Computed values

crystal; space group; case; functional; remark; result; experimental value
NiPtAg4Cu10; Pm; -3% uniaxial strain along [001]; EAM (force field); -; volume 13.4 Å³/atom; -
In4NAs3; Pmm2; +1.5% biaxial strain in the (001) plane; DFT-PBEsol; -; "density of states within about 0.2 eV of the Fermi level 0.043 states/eV per atom; energy relative to the unstrained cell 2.405 meV/atom; mean in-plane stress, positive in tension 1.097 GPa"; -
VNb2TiN4; P3m1; -; PBEsol+DMFT; -; "largest lasting moment of a d shell in the paramagnet 0.195 μB; largest instantaneous moment of a d shell 1.687 μB; mass enhancement of the quasiparticles 1.203"; -
Cs2NpCl6; Fm-3m; -; MACE-MPA-0+D3(BJ) (machine-learned potential); -; formation energy -2.07 eV/atom; Cs2NpCl6 (P-3m1): formation enthalpy -1960 kJ/mol (298 K, solution calorimetry in hydrochloric acid)
cubic perovskite potassium niobate; -; at 16 GPa; AFQMC; -; bulk modulus 264 GPa; KNbO3 (Amm2): bulk modulus 142 GPa (high-pressure X-ray diffraction)
vanadium carbide; P-6m2; -; DFT-HSE06; -; magnetic moment 0.45 μB/atom; -
Nb2GaAl3; R-3m; -; BEEF-vdW; without LO-TO splitting; highest zone-center phonon 530 cm-1; -
C18H10F3NO6S4; P-1; at 2 GPa; PET-OMat-S+D3(BJ) (machine-learned potential); without LO-TO splitting; highest zone-center phonon 3164 cm-1; -